Computed values

Within r2SCAN+rVV10, Y<sub>5</sub>TeSe<sub>4</sub> (C2/m, #12) is found to have a modulus of elasticity in shear of 35 GPa and a modulus of elasticity of 92 GPa.
NbVC2 (R-3m) was studied in r²SCAN, where its formation energy equals -0.5 eV per atom.
Within r2SCAN+U, Sc<sub>2</sub>MnNiO<sub>6</sub> (P2<sub>1</sub>/c, #14) (remark: without scattering by spins) is found to have a lattice thermal conductivity along the a axis at 300 K from the Boltzmann transport equation with r2SCAN+U of 5.18 W/mK, a lattice thermal conductivity along the b axis at 300 K (BTE, r2SCAN+U) of 5.29 W/mK, a c-axis lattice thermal conductivity at 300 K from the Boltzmann transport equation with r2SCAN+U of 4.78 W/mK, a maximum directional κ<sub>L</sub> at 300 K from the r2SCAN+U phonon Boltzmann transport equation of 5.29 W/mK and a directionally averaged isotopically pure lattice thermal conductivity κ<sub>lat</sub> at 300 K from the Boltzmann transport equation with r²SCAN+U of 5.01 W/mK.
Within r²SCAN, the (101) surface of Hf2N (P42/mnm) is found to have a surface formation energy of 2.6 J/m^2.
WMg<sub>3</sub>O<sub>6</sub> (R-3, #148) was studied in r2SCAN+U, where its calculated lowest direct bandgap equals 3.96 eV and its calculated energy gap including spin-orbit interaction equals 3.77 eV.
Within r²SCAN, BaTi<sub>2</sub>O<sub>5</sub> (barium dititanate) (C2, #5) is found to have a formation energy of -3.4 eV per atom.
Within r²SCAN, In<sub>3</sub>AgAs<sub>2</sub>Te<sub>2</sub> (P-4m2, #115) is found to have a volumetric mass density of 5.71 g/cm3, a formation energy with respect to competing phases of 11 meV atom⁻¹ and a cohesive energy per atom of 2.91 eV per atom.
SnCdAg<sub>2</sub>SeS<sub>3</sub> (Cm, #8) was studied in the Bethe-Salpeter equation for an X-ray absorption spectrum (on r2SCAN's bands), where its BSE absorption cross-section at the first S K-edge peak equals 0.15 Mb.
ZnAgSr<sub>3</sub> (P2<sub>1</sub>/m, #11) was studied in r2SCAN with the coupling to phonons, where its linear specific heat coefficient γ<sub>el</sub> (r2SCAN, incl. any SOC correction) equals 10.59 mJ/(mol K²).
Within r²SCAN, AlTcTi<sub>2</sub> (Fm-3m, #225) is found to have a λ⟨ω²⟩ (r2SCAN, with any SOC correction) of 145 meV² and a logarithmic average phonon frequency ω<sub>log</sub> in r2SCAN, including any spin-orbit correction of 21.8 meV.
MgTe<sub>2</sub>O<sub>5</sub> (Pbcn, #60) was studied in r²SCAN, where its volume per atom equals 15 A^3/atom. In the lab, it shows a volume of 14.44 Å³/atom (295 K, diffraction).
La2ZnTi3O10 (I-4m2) was studied in G0W0 from r2SCAN, where its electron complexity factor (G0W0) equals 2, its minimum eigenvalue of the G0W0 electron effective mass tensor equals 0.48 m_e, its assured G₀W₀ conduction-band complexity factor equals 2 and its assured m*<sub>DOS</sub>,e (G₀W₀) equals 1.12 m_e.
Sn<sub>3</sub>SrS<sub>4</sub> (Pm, #6) (start: r²SCAN) was studied in GW (G0W0 from r2SCAN), where its calculated band gap equals 1.4 eV.
Within r2SCAN+rVV10, the (1 1 1) facet of HgCl<sub>2</sub> (mercury(II) chloride) (Pnma, #62) is found to have a surface formation energy of 0.2 J/m^2.
Within HSE06+D3, Mg2Sn2AsP3 (C2) is found to have a volume per atom of 25 A^3/atom.
Ta<sub>2</sub>Hf<sub>2</sub>C<sub>3</sub> (R-3m, #166) (spin-orbit: if heavy) was studied in the Boltzmann equation for a metal (r2SCAN, scaled by Ziman's formula, with PBEsol's spin-orbit correction), where its phonon-limited resistivity at 77 K from the Ziman formula (r2SCAN, including any spin-orbit correction) equals 2.27 μΩ-cm.
The (1 1 0) facet of Ta<sub>3</sub>TiN<sub>4</sub> (Pm-3m, #221) was studied in r²SCAN (remark: perhaps lowered by a distortion), where its surface formation energy equals 1.8 J/m^2.
Within r2SCAN+rVV10, La<sub>3</sub>GeN (Pm-3m, #221) is found to have a volume per atom of 25 A^3/atom.
Within r2SCAN+D4, Bi<sub>2</sub>O<sub>2</sub>BrCl (P4mm, #99) is found to have a magnetization M of 0.0 μ_B/atom.
Within r2SCAN+rVV10, wurtz-stannite CdAg<sub>2</sub>GeS<sub>4</sub> is found to have a magnetization M of 0.0 μ_B/atom.
Within phonons alone in r2SCAN, at 300 K, Pd<sub>2</sub>La (Cmcm, #63) is found to have a conduction-electron mean free path at 300 K calculated with r2SCAN plus any correction for spin-orbit interaction of 8.6 nm and a phonon-limited electrical resistivity at 300 K (r2SCAN, including any spin-orbit correction) of 26.94 μΩ-cm.
Within GGA-PBEsol, the (11-21) facet of Be<sub>2</sub>Co<sub>3</sub>Lu (P6/mmm, #191) is found to have a surface formation energy of 2.5 J/m^2.
Ta<sub>2</sub>FeMg<sub>2</sub>O<sub>8</sub> (C2/c, #15) was studied in Boltzmann equation in r2SCAN+U (remark: without scattering by spins), where its κ<sub>L</sub>,max/κ<sub>L</sub>,min at 300 K from the r²SCAN+U phonon BTE equals 1.52, its minimum over directions of the lattice thermal conductivity κ<sub>l</sub> at 300 K from Boltzmann transport using r2SCAN with a Hubbard U correction equals 3.66 W/mK and its r2SCAN+U direction-averaged lattice thermal conductivity κ<sub>L</sub> at 300 K equals 4.53 W/mK.
CdMg<sub>3</sub>Te<sub>4</sub> (P-4m2, #115) was studied in Boltzmann equation in r2SCAN+rVV10, where its r2SCAN BTE coherent share of κ<sub>lat</sub> at 300 K equals 1.00 %, its ratio of κ<sub>L</sub> in the most conductive direction to that in the least conductive at 300 K (Boltzmann transport, r²SCAN) equals 1.37, its lattice thermal conductivity along the least conductive direction at 300 K (dispersion-corrected r2SCAN) equals 4.80 W/mK, its ⟨Γ/ω⟩ (phonon BTE, r2SCAN, 300 K) equals 1.10 % and its directionally averaged lattice thermal conductivity κ<sub>L</sub> at 300 K from the r2SCAN phonon BTE equals 6.01 W/mK.
PrY3S6 (P21/m) was studied in Boltzmann equation in r2SCAN+rVV10, where its r2SCAN BTE coherent share of κ<sub>lat</sub> at 300 K equals 5.68 %, its ratio of κ<sub>L</sub> in the most conductive direction to that in the least conductive at 300 K (Boltzmann transport, r²SCAN) equals 1.86, its κ<sub>lat</sub> along the lowest-conductivity axis (T = 300 K, BTE, r²SCAN) equals 2.86 W/mK, its ⟨Γ/ω⟩ (phonon BTE, r2SCAN, 300 K) equals 1.38 % and its direction-averaged lattice thermal conductivity κ<sub>L</sub> at 300 K from dispersion-corrected r2SCAN equals 3.98 W/mK.
In<sub>3</sub>Hg<sub>2</sub>Ag<sub>3</sub>Te<sub>8</sub> (P-4, #81) was studied in r²SCAN, where its volumetric mass density equals 6.30 g/cm3, its formation energy with respect to competing phases equals 2 meV atom⁻¹ and its cohesive energy per atom equals 2.51 eV per atom.
Ga<sub>5</sub>AgS<sub>8</sub> (P-42m, #111) (temperature: 300, mass of: Ag, mass: 63.5) was studied in Boltzmann equation in r2SCAN, with Ag's mass set to 63.5, where its directionally averaged κ<sub>L</sub> at 300 K from the r2SCAN phonon BTE with one element's mass altered equals 4.74 W/mK, its mean phonon thermal conductivity of the isotopically pure crystal at 300 K from the Boltzmann transport equation in r2SCAN, with the mass of one element altered equals 4.79 W/mK, its r²SCAN BTE mode-averaged phonon linewidth normalized by frequency at 300 K with mass substitution on one element equals 1.72 %, its coherence fraction κ<sub>C</sub>/(κ<sub>P</sub> + κ<sub>C</sub>) at 300 K from r2SCAN BTE calculations with one element's mass modified equals 3.36 %, its Γ<sub>4ph</sub>/Γ<sub>total</sub> of heat-carrying phonons at 300 K (r2SCAN, BTE, mass of one element changed) equals 16.0 % and its phonon MFP at 50% κ<sub>L</sub> accumulation at 300 K from the r2SCAN BTE with the atomic mass of one element modified equals 57.0 nm.
Cu<sub>3</sub>BSe<sub>4</sub> (I-42m, #121) was studied in phonons alone in r2SCAN, at 300 K, where its conduction-electron mean free path at 300 K calculated with r2SCAN plus any correction for spin-orbit interaction equals 7.6 nm and its phonon-limited electrical resistivity at 300 K (r2SCAN, including any spin-orbit correction) equals 32.47 μΩ-cm.
Within r2SCAN+rVV10, As<sub>4</sub>S<sub>5</sub> (tetraarsenic pentasulfide) (P2<sub>1</sub>, #4) is found to have a volumetric mass density of 3.28 g/cm3, a formation energy with respect to competing phases of 51 meV atom⁻¹ and a cohesive energy per atom of 3.19 eV per atom. As measured, As4S5 (uzonite, P21/m) has a density of 3.385 g/cm³.
Within HSE, Zn2In2O5 (R3m) is found to have a calculated lowest direct bandgap of 2.46 eV.
AlGa<sub>2</sub>Te<sub>3</sub> (C2/m, #12) was studied in strained cells' stresses (r2SCAN+rVV10), where its longitudinal elastic stiffness given to AMSET equals 41 GPa.
The (0001) facet of Ga<sub>2</sub>SeS (P-3m1, #164) was studied in r2SCAN+rVV10, where its surface formation energy equals 0.1 J/m^2.